Computed values

With DFT (LDA), we obtain for beryllium zinc sulfide (BeZnS2) (I-42d) a theoretical minimum vertical band gap of 2.980 eV.

With PBEsol0, we obtain for C40 molybdenum disilicide (strained +1.8% in shear between [1-100] and [0001]) a theoretical minimum vertical band gap of 1.796 eV.

With DFT-PBEsol, we obtain for LaCo4Al3 (R-3m) (on the lattice of LaPt4Al3) a frequency of the lowest Γ-point optical mode (negative values denote imaginary frequencies) of 53.51 cm-1.

Calculations on Sr2BiSbO6 (R-3) with DFT-r2SCAN yield a theoretical density of 6.754 g/cm³, a mean nearest-neighbour distance of 2.131 angstrom, a unit-cell edge length a of 6.005 angstrom, a c lattice constant of 14.22 angstrom and a Sr–neighbour distance averaged over the 6 closest atoms of 2.650 angstrom.

Calculations on Zr2TaCN (C2) (keeping the Zr2VCN lattice) with HSE12s yield an electronic density of states near the Fermi level (within about 0.2 eV) of 0.254 states/eV per atom.

Calculations on ScSbO4 (Cmmm) with DFT-PBEsol yield a hole conductivity effective mass (directional harmonic mean) of 1.628 m_0, a Hill-averaged shear modulus GH of 92.76 GPa, a Hill Young's modulus EH of 238.2 GPa, a Hill-averaged Poisson ratio of 0.284 and an aggregate compressional wave velocity VP of 7.557 km s⁻¹.

With OFR2, we obtain for SbRh3 (Pm-3m) (biaxial ε∥ = -2.4%, (001) plane) a mean atomic volume of 14.6 Å3/atom.

Calculations on beryllium oxide (P42/mnm) (biaxial ε∥ = -1.2%, (001) plane) with DFT-HSE06 yield a theoretical energy band gap of 9.25 eV. As measured, unstrained BeO (wurtzite, P63mc) has a band gap of 10.6 eV.

Calculations on Pt5Au intermetallic (P4/mmm) with HSEsol yield a theoretical energy band gap of 0.00 eV.

Calculations on cubic aluminum phosphide with GFN1-xTB (tight binding) yield a mean atomic volume of 21.5 Å3/atom.

With GFN1-xTB (tight binding), we obtain for InGa3P3As (R3m) (biaxial ε∥ = -1.5%, (0001) plane) (remark: without LO-TO splitting) a highest phonon wavenumber at q = 0 (without LO–TO splitting) of 349 cm-1.

Calculations on chalcostibite copper antimony disulfide (biaxial ε∥ = -2.4%, (100) plane) with DFT-PBEsol (remark: without LO-TO splitting) yield a highest phonon wavenumber at q = 0 (without LO–TO splitting) of 363 cm-1. In the lab, CuSbS2 (orthorhombic chalcostibite, Pnma) shows a highest zone-centre phonon of 332 cm⁻¹ (film, Raman spectroscopy).

With DFT-PBEsol, we obtain for orthorhombic copper germanium selenide (biaxial ε∥ = +1%, (010) plane) an electronic density of states near the Fermi level (within about 0.2 eV) of 0.170 states/eV per atom, an energy difference ΔE with respect to the unstrained lattice of 1.710 meV per atom and a mean in-plane stress σ∥ (positive = tensile) of 1.260 GPa.

With SCAN0, we obtain for CsRbHOI (Cm) (remark: doubtful: the cells may differ in a second way, such as a distortion that only some of them made, so their differences needn't come from the stated change) a theoretical energy band gap of 5.68 eV.

With DFT (LDA), we obtain for Al3P2Sb (I-4m2) (+1% biaxial strain in the (001) plane) a mean atomic volume of 22.8 Å3/atom.

Calculations on Sn2PtS3Se3 (P3m1) (-1.2% uniaxial strain along [0001]) with r2SCAN+D3(BJ) yield a frequency of the lowest Γ-point optical mode (negative values denote imaginary frequencies) of 22.06 cm-1.

With DFT-r2SCAN, we obtain for indium gallium aluminum phosphide (InGa2Al2P5) (Cm) (remark: without LO-TO splitting) a highest phonon wavenumber at q = 0 (without LO–TO splitting) of 440 cm-1.

With DFT-PBEsol, we obtain for ordered AlAs0.8Sb0.2 (I-4m2) (remark: doubtful) a total (electronic + ionic) dielectric constant of 12.1.

With DFT-PBEsol, we obtain for Mo3C2P (R32) a ΔHf of -0.19 eV/atom.

With DFT-HSE06, we obtain for tungsten oxytribromide (C2/m) (+2% strain applied along the [100] axis) a theoretical energy band gap of 0.00 eV.

Calculations on gallium aluminum telluride (GaAlTe3) (Cmc21) with HSE06+D3(BJ) yield a hole conductivity effective mass (directional harmonic mean) of 0.458 m_0 and a frequency of the highest optical mode at Γ in the computed cell of 303.5 cm-1.

With DFT-HSE06, we obtain for silver copper indium telluride (AgCuIn2Te4) (I-4) (at 1 GPa) a volumetric strain of -2.172 %.

Calculations on CaLaN4 (C2) (on the lattice of SrLaN4) with SCAN+rVV10 yield an electronic density of states near the Fermi level (within about 0.2 eV) of 0.502 states/eV per atom.

Calculations on Na2Ga2OSe3 (C2) with HISS yield a mean atomic volume of 22.2 Å3/atom.